DFT results

| Compound | Space group | System | Theory | Calculated lowest direct bandgap [eV] | expt. |
|---|---|---|---|---|---|
| ordered Na0.8Li0.2Br | No. 139 | uniaxial [001] strain of -0.5% | HSEsol | 5.121 | - |
| ordered Ge0.1Si0.9 | No. 82 | - | revPBE | 1.330 | - |
| ordered CuGa0.5Al0.5O2 | No. 164 | +3% biaxial strain in (0001), no Poisson relaxation | WC | 1.637 | - |
| tin monoxide | No. 31 | - | r²SCAN0 | 3.555 | SnO (P4/nmm): smallest direct gap 2.27 eV |
| ordered SnS0.5Se1.5 | No. 164 | external pressure of 1.5 GPa | LDA | 0.801 | - |
| CuIn2LiSe4 | No. 82 | - | r2SCAN | 0.819 | CuIn2LiSe4 (alloy, I-42d): band gap 1.5 eV |
| Ca6O8Zr | No. 225 | - | r2SCAN | 4.658 | - |
| ordered BaZr0.5Ti0.5O3 | No. 99 | - | PBE | 2.004 | - |
| ordered Si0.5Ge0.5 | No. 187 | - | GW (G0W0@PBE) | 0.991 | - |
| Al5InN6 | No. 156 | - | PBE+D3(BJ) | 1.478 | - |
| wurtzite aluminum phosphide | No. 186 | - | GW (G0W0@PBE) | 3.340 | AlP (phase not stated): smallest direct gap 3.62 eV (77 K) |
| CaO2Zn | No. 156 | under biaxial strain of -4.5% in the (11-20) plane | GW (G0W0@PBEsol) | 3.064 | - |
| SnGe2N4 | Imma | -0.75% biaxial strain in the (001) plane | LDA | 0.685 | - |
| SSeW | No. 164 | +2.4% biaxial strain in (0001), no Poisson relaxation | GFN1-xTB (tight binding) | 1.721 | SSeW (alloy, P63/mmc): optical gap 1.77 eV (1 layer, micro-photoluminescence peak) |
| Al3GaS6 | R3 | +2.25% uniaxial strain along [0001] | HSE06@PBE | 2.790 | - |
| rutile zinc fluoride | - | sheared by +1.5% between the [001] and [100] axes | PBE | 3.526 | unstrained ZnF2 (P42/mnm): band gap 7.0 eV |